PBEsol+DMFT predicts that HfNiBi (F-43m) (-1.5% equibiaxial strain in (110)) has a largest paramagnetic-state d-shell local moment at long times of 0.012 μB, a highest instantaneous on-site magnetic moment of the d electrons of 0.969 μB and a ratio of the quasiparticle effective mass to the band mass of 1.052.

r2SCAN gives HfSn2PtS8 (C2/m) a lowest zone-centre optic mode frequency (negative when imaginary) of -36.50 1/cm.

MACE-MPA-0 (machine-learned potential) gives Ba2CaZn3O3S3 (R3) a cell volume per atom of 20.5 Å³/atom.

PBEsol gives Cu3Au-type Pt3Pb a cell volume per atom of 16.8 Å³/atom. Experimentally, it has a volume of 16.71 Å³/atom (diffraction).

PBEsol predicts that Y6P3TeS2 (C2/m) has a lowest zone-centre optic mode frequency (negative when imaginary) of 93.69 1/cm.

MACE-MPA-0 (machine-learned potential) gives Ni3Cu2Ge (Cmmm) a formation energy from the elements of -0.13 eV per atom.

PBEsol predicts that La3As2P (P-3m1) has a C33 of 112.2 GPa, a C44 of 59.22 GPa, a Voigt-Reuss-Hill Poisson ratio ν_VRH of 0.253, a vL (polycrystal) of 4.695 km/s, a polycrystalline shear wave velocity of 2.699 km/s and a Debye temperature from elastic constants of 294.2 K.

HISS+SOC gives Pt5Ag (Cmmm) (lattice parameters set to Pt5Cu values) a calculated electronic band gap of 0.00 eV.

PET-OMat-S (machine-learned potential) predicts that Ta3Mo3Sb2 (R32) has a formation energy from the elements of -0.04 eV per atom.

PET-OMAD-S (machine-learned potential) predicts that PbSnSe2 (P4/mmm) (-0.8% equibiaxial strain in (001)) has a cell volume per atom of 27.0 Å³/atom.

PBEsol predicts that Na2BaSrSb2 (P-4m2) has a calculated Eg (direct) of 1.390 eV.

HSE06 predicts that Fe2Co3Pd (P4mm) (lattice parameters set to Fe2Co3Ni values) (remark: doubtful: the cell isn't fully relaxed) has a magnetic moment per atom of 2.01 Bohr magnetons per atom.

PET-OMat-S+D3(BJ) (machine-learned potential) gives Cs2SnBr4I2 (I4/mmm) a shear modulus (VRH average) of 5.76 GPa, a Hill Young's modulus EH of 14.93 GPa, a C11 of 20.21 GPa, a C12 of 5.43 GPa, a C13 of 10.60 GPa and a C33 of 16.50 GPa.

PBEsol predicts that Rb2HgSiSe4 (I-42m) has a cell volume per atom of 28.6 Å³/atom.

DD-RSH-CAM gives delafossite YCuO2 (R-3m) a calculated electronic band gap of 4.93 eV. Experimentally, YCuO2 (phase not stated) has an optical gap of 3.5 eV.

rMS-RPBEl gives La2PtPdP2 (P-6m2) a formation energy from the elements of -1.36 eV per atom.

HSE06 predicts that Cs2PbCl2At2 (I4/mmm) (under 3 GPa) (remark: without LO-TO splitting) has a top zone-centre optical mode of 181 1/cm.

r2SCAN predicts that rutile SnO2 (P42/mnm) (uniaxial strain ∥ [100]: +1.2%) has a total energy per atom referenced to zero strain of 0.697 meV/atom and a uniaxial stress (tension positive) of 1.549 GPa.

MS2 gives LaPd2In (R-3m) a calculated electronic band gap of 0.00 eV.

optB86b-vdW gives SrZnGaGe2 (I-4m2) (on the lattice of SrMgGaGe2) a calculated electronic band gap of 0.00 eV.

r2SCAN predicts that In2GaAlP3Sb (Cm) has a unit-cell parameter a of 8.291 Å, a b-axis length of 8.217 Å, a unit-cell edge length c of 5.876 Å, a ρ_calc of 4.488 g/cm^3, an average nearest-neighbor distance of 2.474 Å and an angle β between the conventional lattice vectors a and c of 90.05 deg.

TM predicts that AlPS2Se2 (C2) has a formation energy from the elements of -0.50 eV per atom.

HSE06 predicts that LaFeCo2 (R-3m) has a cell volume per atom of 20.1 Å³/atom.

SevenNet-l3i5 (machine-learned potential) predicts that Rb2InLaS4 (P2/m) has a formation energy from the elements of -1.36 eV per atom.